PET-OMat-S+D3(BJ) (machine-learned potential) run on ordered CoGe₀.₂₅Si₀.₇₅ [R3], (101̄0) plane strained biaxially by +3% finished: mean atomic volume = 11 Å³/atom
PET-OMat-S (machine-learned potential) run on MnZn₃ [P4/mmm], (100) plane strained biaxially by +2.25% finished: mean atomic volume = 13 Å³/atom; vs lab value: unstrained MnZn3 (Pm-3m): volume = 14.38 Å³/atom (diffraction)